Crystal; Symmetry; System; Method; Remark; Result; expt.
AgCoSi₂; #31; -; GGA-PBEsol; -; DOS near EF (about ±0.2 eV) 0.439 states/eV per atom; -
famatinite Cu3SbS4; I-42m; +0.75% biaxial strain in the (001) plane; DFT-LDA; -; V/N 18.7 Å³ per atom; unstrained Cu3SbS4 (I-42m): volume 19.55 Å³/atom (diffraction)
CaO₂Zn; #156; -; GGA-PBEsol; -; εs 10.1; -
Pb3GeSn2; I-4m2; at 3 GPa; GGA-PBEsol; -; "unit-cell edge length a 4.542 Å; length of lattice vector c 19.32 Å; crystal density 7.763 g/cm3; mean nearest-neighbour distance 2.764 Å; average nearest-neighbor distance at the 4-coordinate Pb site 2.785 Å"; -
O₁₀Ta₃V; #6; 5 GPa; r²SCAN; -; directionally averaged hole effective mass (harmonic mean) 2.554 m₀; -
Hf3N4; I-43d; -; r2SCAN+rVV10; -; V/N 15.2 Å³ per atom; -
KLaVO4; Pbcm; -; PBE+U; -; highest spin moment of any atom 0.990 Bohr magnetons; -
ordered Sn₀.₂₅Ge₀.₃₇₅Si₀.₃₇₅; #156; -; PET-OMAD-S (machine-learned potential); -; lowest zone-center optical phonon frequency (negative if imaginary) 39.65 1/cm; -
Ag₂PS₄Tl; #121; with the lattice vectors of KAg₂PS₄; GGA-PBE; -; calculated smallest valence-to-conduction band gap at the same k-point 1.917 eV; -
MoNbS₈Ti₂; #12; -; GGA-PBE; -; DOS near EF (about ±0.4 eV) 0.478 states/eV per atom; -
MoN₂Nb; #164; (0001) biaxial strain, ε = +2%; GGA-PBE; -; "DOS near EF (about ±0.2 eV) 0.418 states/eV per atom; mean Fermi velocity ⟨vF⟩ 5.585 10⁵ m/s"; -
NiO (nickel oxide); #136; -; GGA-PBE; -; V/N 11.9 Å³ per atom; NiO (Fm-3m): volume 9.08 Å³/atom (diffraction)
In₂Ni; #164; -; r²SCAN; -; lowest zone-center optical phonon frequency (negative if imaginary) 61.97 1/cm; -
Hf₂OS₃; #4; (100) biaxial strain, ε = -2.4%; GGA-PBE; -; "energy relative to the unstrained structure 9.353 meV atom⁻¹; average in-plane stress (tensile positive) -3.230 GPa"; -
AuBr (gold(I) bromide); -; two-dimensional (2D) nanosheet, under an in-plane biaxial strain of -1%; r²SCAN; without LO-TO splitting; top zone-centre optical mode 240 1/cm; -
P₂PbSi; #160; (0001) biaxial strain, ε = -0.8%; PBE+D3(BJ); -; V/N 25.1 Å³ per atom; -